Calculated properties

- trigonal Ge3SiC2 (space group #156): PBEsol (remark: without LO-TO splitting) highest-frequency Γ mode without LO–TO splitting 786 cm^-1
- hexagonal VHfN2 (space group #187): PET-OMat-S (machine-learned potential) (remark: without LO-TO splitting) highest-frequency Γ mode without LO–TO splitting 664 cm^-1
- tetragonal Zr2CaPbO6 (space group #123): SevenNet-0 (machine-learned potential) (remark: without LO-TO splitting) highest-frequency Γ mode without LO–TO splitting 779 cm^-1
- ZrNbTi2O8 (space group C222): PET-OMat-S (machine-learned potential) (remark: without LO-TO splitting) highest-frequency Γ mode without LO–TO splitting 773 cm^-1
- trigonal Ga2InYO6 (space group #164): SevenNet-0+D3(BJ) (machine-learned potential) (remark: without LO-TO splitting) highest-frequency Γ mode without LO–TO splitting 669 cm^-1
- Co2GaAl (space group P4/mmm): AM05 (remark: without LO-TO splitting) highest-frequency Γ mode without LO–TO splitting 376 cm^-1
- orthorhombic SiSn (space group #69), -3.6% (010) biaxial strain: AM05 (remark: without LO-TO splitting) highest-frequency Γ mode without LO–TO splitting 467 cm^-1
- Pb2HfSnO6 (space group P4/mmm): SevenNet-0 (machine-learned potential) (remark: without LO-TO splitting) highest-frequency Γ mode without LO–TO splitting 724 cm^-1
- Ni2FeMo (space group P4/mmm): PBE (remark: without LO-TO splitting) highest-frequency Γ mode without LO–TO splitting 265 cm^-1
- monoclinic SnPb4S2Te3 (space group #12): LDA (remark: without LO-TO splitting) highest-frequency Γ mode without LO–TO splitting 191 cm^-1
- omega-phase Ti, +2% (10-10) biaxial strain: PET-OMAD-S (machine-learned potential) (remark: without LO-TO splitting) highest-frequency Γ mode without LO–TO splitting 198 cm^-1
- trigonal Ga2PAs (space group #156): GFN1-xTB (tight binding) (remark: without LO-TO splitting) highest-frequency Γ mode without LO–TO splitting 301 cm^-1
- tetragonal NiVZrSi2 (space group #119): SevenNet-0 (machine-learned potential) (remark: without LO-TO splitting) highest-frequency Γ mode without LO–TO splitting 477 cm^-1
- rhombohedral AuPd (space group #166), +0.8% (0001) biaxial strain: EAM (force field) (remark: without LO-TO splitting) highest-frequency Γ mode without LO–TO splitting 170 cm^-1
- monoclinic Pd2CoFe2Mn (space group #10): PET-OMat-S (machine-learned potential) (remark: without LO-TO splitting) highest-frequency Γ mode without LO–TO splitting 252 cm^-1
- Sc2YGaN4 (space group Pmmm), on the lattice of Sc2InGaN4: PET-OMat-S (machine-learned potential) (remark: without LO-TO splitting) highest-frequency Γ mode without LO–TO splitting 603 cm^-1
- trigonal Mg3As2: PBE+D3 (remark: without LO-TO splitting) highest-frequency Γ mode without LO–TO splitting 289 cm^-1
- trigonal SiGe (space group #156), +1.5% (0001) biaxial strain: PBEsol (remark: without LO-TO splitting) highest-frequency Γ mode without LO–TO splitting 465 cm^-1 [observed: Si0.5Ge0.5 (diamond-type random alloy, Fd-3m): highest zone-centre phonon 490 cm⁻¹ (film, 300 K, Raman scattering)]
- orthorhombic Sn2PbBaO6 (space group #38), +1% (001) biaxial strain: PET-OMAD-S+D3(BJ) (machine-learned potential) (remark: without LO-TO splitting) highest-frequency Γ mode without LO–TO splitting 672 cm^-1
- tetragonal MgCaS2 (space group #123): LDA (remark: without LO-TO splitting) highest-frequency Γ mode without LO–TO splitting 330 cm^-1
- TiHfCN (space group P4/mmm): PET-OMat-S (machine-learned potential) (remark: without LO-TO splitting) highest-frequency Γ mode without LO–TO splitting 610 cm^-1
- LiFeN (space group P63mc), +1.5% uniaxial strain along [0001], other dimensions held: MACE-MPA-0 (machine-learned potential) (remark: doubtful: it relaxed to a cell whose proportions differ from the given one's by over 8%; without LO-TO splitting) highest-frequency Γ mode without LO–TO splitting 431 cm^-1
- CuAu-I AlGaAs2, +1% (001) biaxial strain: LDA (remark: without LO-TO splitting) highest-frequency Γ mode without LO–TO splitting 370 cm^-1
- orthorhombic PbSi2C3 (space group #44), +1.6% [010] uniaxial strain: PET-MAD-S 1.6+D3(BJ) (machine-learned potential) (remark: without LO-TO splitting) highest-frequency Γ mode without LO–TO splitting 832 cm^-1
- hexagonal BN (space group #187), uniaxial strain ∥ [11-20]: +1%, transverse dimensions constant: rev-vdW-DF2 (remark: without LO-TO splitting) highest-frequency Γ mode without LO–TO splitting 1324 cm^-1 [observed: unstrained BN (hexagonal layered (h-BN), P63/mmc): highest zone-centre phonon 1365 cm⁻¹ (powder, Raman spectroscopy)]
- cubic ZnMg3O4 (space group #221), +0.8% (001) biaxial strain: PBE (remark: without LO-TO splitting) highest-frequency Γ mode without LO–TO splitting 513 cm^-1
- orthorhombic AlGaInSb3 (space group #44), +1% (100) biaxial strain: PET-OMat-S (machine-learned potential) (remark: without LO-TO splitting) highest-frequency Γ mode without LO–TO splitting 302 cm^-1
- alpha-quartz SiO2 (space group P3221), -1% biaxial strain in the (0001) plane: BKS (force field) (remark: without LO-TO splitting) highest-frequency Γ mode without LO–TO splitting 1229 cm^-1 [observed: unstrained SiO2 (P3221): highest zone-centre phonon 1157 cm⁻¹ (1.5 K, infrared reflectivity fit)]
- Ca2AlNbO6 (space group P4/mmm): MACE-MPA-0 (machine-learned potential) (remark: without LO-TO splitting) highest-frequency Γ mode without LO–TO splitting 750 cm^-1
- rhombohedral ScSbSe2Te (space group #160): LDA (remark: without LO-TO splitting) highest-frequency Γ mode without LO–TO splitting 261 cm^-1
- cuprite Cu2O, +1.5% [111] uniaxial strain: PBEsol (remark: without LO-TO splitting) highest-frequency Γ mode without LO–TO splitting 665 cm^-1 [observed: unstrained Cu2O (Pn-3m): highest zone-centre phonon 79 meV, or 637 cm⁻¹ (Γ4- (Γ15-) mode)]
- monoclinic Al2Ga2N3P (space group #6): PET-OMat-S (machine-learned potential) (remark: without LO-TO splitting) highest-frequency Γ mode without LO–TO splitting 718 cm^-1